First-principles data

- Ga3Ba3Si2SbO14 in P321, No. 150: PBEsol electron band mass 0.44 m_0
- hexagonal chromium disilicide, uniaxial strain ε = +1% along [11-20]: r2SCAN elastic strain energy 1.477 meV atom⁻¹, uniaxial tensile stress (negative in compression) 4.049 GPa
- Co2NpSi2 in I4/mmm, No. 139: PBEsol (remark: not the ground state) formation enthalpy -0.5 eV/atom
- Ni8IrCoNb2 in P-4m2, No. 115, uniaxial strain ε = +0.8% along [100]: PET-OMat-S (machine-learned potential) elastic strain energy 0.697 meV atom⁻¹, uniaxial tensile stress (negative in compression) 2.256 GPa
- Au4HfMg3 in P4/mmm, No. 123: MACE-MPA-0 (machine-learned potential) (remark: without LO-TO splitting) highest Γ-point phonon frequency 250 cm-1
- Li2HfF6 (lithium hexafluorohafnate) in P-31m, No. 162, 9 GPa: rev-vdW-DF2 volume 10 Å³/atom; vs expt.: Li2HfF6 (P-31m) at ambient pressure: volume 11.06 Å³/atom (293 K, diffraction)
- A15 SnV3, uniaxial strain ε = -3.6% along [111]: PBEsol+DMFT maximum long-time d-shell magnetic moment in the paramagnetic phase 0.365 μ_B, largest instantaneous d-shell moment m_inst 1.951 μ_B, quasiparticle mass enhancement 1/Z 1.399
- AgRu5Mo4 in C2/m, No. 12: HISS computed band gap E_g 0.0 eV
- AlNi2Co in P4/mmm, No. 123, keeping the CoNi2Ga lattice: LDA net magnetization 0.4 μB per atom
- In2Ir2Ca in I4/mmm, No. 139, uniaxial strain ε = +1% along [001]: PBEsol DOS within ~0.2 eV of E_F 0.449 states/eV per atom, elastic strain energy 0.607 meV atom⁻¹, uniaxial tensile stress (negative in compression) 0.849 GPa
- Pd5TiSi in P4/mmm, No. 123: r2SCAN volume 15 Å³/atom
- TaLaBa2O6 in C2/m, No. 12, uniaxial strain ε = -0.5% along [100]: r2SCAN maximum distance from La to its first-shell neighbors 2.385 angstrom, strain averaged over the two transverse directions 0.146 %